Computed values

Formula	Space group	System	Method	Remark	Computed band gap [eV]	experiment
cubic F$_6$NbZr	Fm$\bar{3}$m	-	WC	doubtful: a missing or small moment may come from starting with too little spin, or none	0.00	-
gamma-InSe	R3m	-	HSE06+D3(BJ)	-	1.15	band gap 1.26 eV (γ, single crystal, 300 K, direct)
orthorhombic CuRu$_4$Ti$_3$	Pmmm	-	DFT-HSE06	-	0.00	-
trigonal AlAsGaSb	P3m1	-	DFT-r2SCAN	doubtful: the gap is so narrow that the bands may be crossed or inverted	0.10	-
LiNa3I4	I-42m	-	DFT-r2SCAN	-	4.49	-
AtI3	Cmc21	-	rev-vdW-DF2	-	0.51	-
Cu₂TlBSe₄	I4̄	-	GW (G0W0@r²SCAN)	-	0.43	-
tetragonal AuIn$_3$P$_2$Te$_2$	P$\bar{4}$m2	-	DFT-HSE06	-	0.18	-
orthorhombic CaCoOS	Cmc2$_1$	+4.5% shear strain between [010] and [100]	vdW-DF-cx	doubtful: the gap is so narrow that the bands may be crossed or inverted	0.12	-
orthorhombic AlAsGa$_3$P$_3$	Pmm2	-	HISS+SOC	-	2.27	-
cubic BiF$_6$Fr$_2$Rb	Fm$\bar{3}$m	-	N12	-	4.96	-
orthorhombic Ca$_3$OSi	Imma	-	DFT-r2SCAN	-	0.30	band gap 0.87 eV (powder, diffuse reflectance)